With PET-OMAD-S (machine-learned potential), we obtain for B4AsPN2 [P-42m] (remark: without LO-TO splitting) a highest zone-center phonon of 968 cm-1. With PET-OMAD-S (machine-learned potential), we obtain for SiC [#38] (+3% biaxial strain in the (001) plane, other dimensions held) (remark: without LO-TO splitting) a highest zone-center phonon of 803 cm-1. Experimentally, unstrained SiC (3C (zinc blende), F-43m) has a highest zone-centre phonon of 797.5 cm⁻¹ (292 K, FTIR reflectance). Calculations on Al₂InSb₂As [#44] with PET-OMat-S (machine-learned potential) (remark: without LO-TO splitting) yield a highest zone-center phonon of 330 cm-1. With r²SCAN, we obtain for a 2D form of SnTe₂ (remark: without LO-TO splitting) a highest zone-center phonon of 204 cm-1.